Simulation summary

BLYP gives beta-NaFeO2-type LiGaS2 a ΔE_f of -1.11 eV per atom.
PBE+U predicts that the potassium silver vanadium oxide KAg11V4O16 [Pbca, no. 61] has a ΔE_f of -1.31 eV per atom.
HSE06 gives Ge1 In2 Na2 S6 [Cc, no. 9] a ΔE_f of -0.87 eV per atom.
HSE06+D3 predicts that rocksalt MgS [Fm-3m, no. 225] has a ΔE_f of -1.71 eV per atom. When it is measured, the formation enthalpy is -346 kJ/mol (298.15 K).
r2SCAN gives inyoite (CaB3O3(OH)5·4H2O) a ΔE_f of -1.64 eV per atom.
B3LYP predicts that the calcium nitride Ca2N [R-3m, no. 166] has a ΔE_f of -0.86 eV per atom.
r2SCAN+D4 gives P2 S6 Zn2 [C2/m, no. 12] a ΔE_f of -0.53 eV per atom.
BEEF-vdW gives hexagonal La2O2S [P-3m1] a ΔE_f of -3.22 eV per atom. When it is measured, the formation enthalpy is -1724 kJ/mol (powder, average of compiled experimental values).
OFR2 gives CaMg2Bi2 [P-3m1] a ΔE_f of -0.62 eV per atom.
LDA gives zircon-type LuVO4 a ΔE_f of -3.29 eV per atom.
HSEsol predicts that BaV2O6·H2O [P212121, no. 19] has a ΔE_f of -2.35 eV per atom.
r2SCANh predicts that D024 ZrPd3 [P63/mmc] has a ΔE_f of -0.91 eV per atom. In experiments on it, the formation enthalpy is -338 kJ/mol.
rev-vdW-DF2 predicts that Mn3B4 [Immm] has a ΔE_f of -0.42 eV per atom. In the lab, it shows a formation enthalpy of -236.4 kJ/mol (orthorhombic, 298 K).
PBEsol predicts that γ-Ge3N4 [Fd-3m, no. 227] has a ΔE_f of -0.10 eV per atom. As measured, Ge3N4 (phase not stated) has a formation enthalpy of -65.3 kJ/mol (298 K).
BEEF-vdW predicts that K3Ta2AsS11 [Cc] has a ΔE_f of -0.87 eV per atom.
RPBE gives Ta2AlC MAX phase a ΔE_f of -0.52 eV per atom.
HSE06 predicts that the barium bismuth indium selenide Ba2BiInSe5 [Cmc21, no. 36] has a ΔE_f of -1.37 eV per atom.
HSE06, corrected for spin-orbit coupling gives Bi1 Cl1 Te1 [P63mc, no. 186] a ΔE_f of -0.55 eV per atom. In experiments on it, the formation enthalpy is -165.2 kJ/mol (298 K, from decomposition vapour pressure data).
revPBE+D3 predicts that rock-salt LaTe [Fm-3m] has a ΔE_f of -1.60 eV per atom. When LaTe (Fm-3m) is measured, the formation enthalpy is -279.2 kJ/mol (298 K, Knudsen effusion mass spectrometry).
PBE+D3 predicts that Mg3 N4 Si1 Sr1 [I41/a, no. 88] has a ΔE_f of -1.10 eV per atom.
r2SCAN0 predicts that the beryllium boride Be4B [P4/nmm, no. 129] has a ΔE_f of -0.01 eV per atom. Experimentally, it has a formation enthalpy of -18.8 kcal/mol (298 K).
B3LYP predicts that Ge1 K4 P4 S12 [C2/c, no. 15] (remark: it relaxed far from the starting structure) has a ΔE_f of -0.76 eV per atom.
revTPSS predicts that tetragonal FeTe has a ΔE_f of -0.05 eV per atom.
revTPSS predicts that galenobismutite (PbBi2S4) has a ΔE_f of -0.45 eV per atom.